Computed values

argon in No. 166
functional: rVV10
G_VRH: 2.35 GPa
Young's modulus (Voigt–Reuss–Hill average): 6.04 GPa
energy relative to the face-centred cubic (fcc) structure: -0.01 meV atom⁻¹
Poisson's ratio (Voigt–Reuss–Hill average): 0.283
experiment: Ar (solid, Fm-3m): shear modulus = 1 GPa (76.8 K, Hill average of single-crystal elastic constants), Young's modulus = 3.5 GPa (0 K), Poisson's ratio = 0.27 (60 K, sonic)

Al2Ga3Hf3 in No. 47, at the lattice parameters of Ti3Ga3Al2
functional: HSE06 hybrid DFT
density of states within about 0.2 eV of the Fermi energy: 0.306 states/eV per atom
G_VRH: 111.8 GPa
Young's modulus (Voigt–Reuss–Hill average): 279.4 GPa
Poisson's ratio (Voigt–Reuss–Hill average): 0.250
longitudinal wave velocity of the polycrystalline aggregate: 5.617 km/s
speed of sound (shear waves, polycrystal): 3.244 km/s

ZnSc2GdN in No. 123, 2.5 GPa
functional: GGA-PBEsol
calculated band gap Eg: 0.00 eV

B2 ruthenium aluminide in No. 221
functional: GGA-PBEsol
mean atomic volume: 13.2 Å³ per atom
experiment: volume = 13.39 Å³/atom (diffraction)

CO2 in P42/mnm, started as P41212
functional: rev-vdW-DF2
energy relative to the R-3c phase: -1.74 meV atom⁻¹

Pd2Rh2SbAs in No. 99, uniaxial strain ε = +1% along [110]
functional: r2SCAN meta-GGA
lattice parameter along the a axis: 3.962 Å
unit cell dimension c: 6.369 Å
crystallographic density Dx: 10.22 g cm⁻³
average nearest-neighbour interatomic distance: 2.475 Å
minimum distance from Pd to its nearest neighbors: 2.454 Å
largest Pd–ligand distance in the first coordination shell: 2.909 Å

Sb3Ga3N5As in P3m1
functional: N12
calculated band gap Eg: 0.00 eV

C26H17I2NO4 in No. 2
functional: DD-r2SCANH
calculated band gap Eg: 5.21 eV

Ti2MgO4 in No. 63
functional: GFN1-xTB (tight binding)
mean atomic volume: 8.8 Å³ per atom

Mg6Cd2S5Te3 in No. 156, +1% biaxial strain in (0001), no Poisson relaxation
functional: GGA-PBEsol
me*: 0.21 m₀

LuYSi2 in No. 38
functional: MS-B86bl
remark: doubtful: it includes the strain energy of another functional's geometry
formation energy from the elements: -0.80 eV atom⁻¹

Lu2PBi in No. 129
functional: SOGGA11
density of states within about 0.2 eV of the Fermi energy: 0.141 states/eV per atom

Zn3HgS2Se2 in R3m
functional: r2SCAN meta-GGA
mean atomic volume: 22.7 Å³ per atom

V5Al4 in I4/mmm, -0.5% biaxial strain in the (110) plane
functional: GGA-PBEsol
mean atomic volume: 13.9 Å³ per atom

Pd5Zr3 in No. 123, uniaxial strain ε = +2.25% along [110]
functional: r2SCAN-L
density of states within about 0.2 eV of the Fermi energy: 0.548 states/eV per atom

Co2FeSi in Fm-3m
functional: GGA-PBEsol
density of states within about 0.2 eV of the Fermi energy: 1.262 states/eV per atom
Fermi-surface average of vF: 2.057 10⁵ m/s
spin polarization near the Fermi level: -70.89 %
largest local spin magnetic moment μ_spin: 2.666 μB
magnetocrystalline anisotropy energy (positive for an easy axis): 0.000 meV atom⁻¹
magnetocrystalline anisotropy energy per unit volume (positive values favor an easy axis): 0.000 MJ/m³
experiment: ordered moment = 2.6 μB (L2_1 full Heusler, for Fe, 300 K, XMCD at L2)

HfPd2Ge2 in No. 139, at the lattice parameters of Co2HfGe2
functional: MS2
calculated band gap Eg: 0.00 eV

GaIrTcTa in No. 131
functional: mBEEF
remark: doubtful: it includes the strain energy of another functional's geometry
formation energy from the elements: -0.54 eV atom⁻¹

Zn2UGe2 in No. 139
functional: SevenNet-0 (machine-learned potential)
formation energy from the elements: -0.10 eV atom⁻¹

Mg2YSbO6 in R3
functional: WC
remark: doubtful
hole conductivity effective mass (directional harmonic mean): 3.436 m₀

Bi3CuCo in No. 186, at the lattice parameters of CoCuSn3
functional: LAK
calculated band gap Eg: 0.00 eV

KCsTeSe in No. 156, uniaxial strain ε = +2.4% along [11-20]
functional: HSE06 hybrid DFT
calculated lowest direct bandgap: 1.805 eV
hole conductivity effective mass (directional harmonic mean): 1.771 m₀
strain energy: 0.411 meV atom⁻¹
longitudinal stress in uniaxial tension (+) or compression (−): 0.380 GPa

α-CF4 in C2/c
functional: HSE06+D3
calculated lowest direct bandgap: 11.90 eV

NiAs-type niobium monosulfide in No. 194, 5 GPa
functional: BLYP
calculated band gap Eg: 0.00 eV

Mn2Ni3Co5 in No. 38
functional: SevenNet-l3i5 (machine-learned potential)
remark: without LO-TO splitting
highest-frequency Γ mode without LO–TO splitting: 332 1/cm

Ni3Pd2GeSi3 in No. 38, shear strain of +3.6% between the [010] and [100] directions
functional: HSE06 hybrid DFT
calculated band gap Eg: 0.00 eV

LuCsCl2Br2 in No. 160
functional: r2SCAN meta-GGA
remark: doubtful
me*: 1.79 m₀

C10H22Cl4Se2Sn in No. 15, 1 GPa
functional: r2SCANh
calculated lowest direct bandgap: 3.967 eV

beta-magnesium molybdate, uniaxial strain ε = +4.5% along [100]
functional: r2SCAN meta-GGA
strain energy: 8.848 meV atom⁻¹
longitudinal stress in uniaxial tension (+) or compression (−): 4.914 GPa

LiAg3HfTe4 in P-43m
functional: PET-MAD-S 1.6 (machine-learned potential)
longitudinal wave velocity of the polycrystalline aggregate: 2.714 km/s
speed of sound (shear waves, polycrystal): 1.390 km/s
Debye temperature ΘD from the average sound velocity: 148.3 K

Cu2AgCo9 in No. 2, -1.5% biaxial strain in (001), no Poisson relaxation
functional: GGA-PBEsol
average nearest-neighbour interatomic distance: 2.410 Å
minimum distance from Ag to its nearest neighbors: 2.502 Å
largest Ag–ligand distance in the first coordination shell: 2.556 Å

Mo3TaO8 in No. 148, at the lattice parameters of TaRu3O8
functional: MS0
density of states within about 0.4 eV of the Fermi energy: 0.217 states/eV per atom
spin polarization near the Fermi level: 93.18 %
largest local spin magnetic moment μ_spin: 2.036 μB